Ta2Mo2O11 (R-3m): calculated and measured properties

Lattice constant a: calculated: PBE+D3(BJ) 5.672 Å | experiment: 5.625 Å (296 K, powder X-ray diffraction); 5.627 Å (single crystal, X-ray diffraction)
Lattice constant c: calculated: PBE+D3(BJ) 25.36 Å | experiment: 25.151 Å (296 K, powder X-ray diffraction)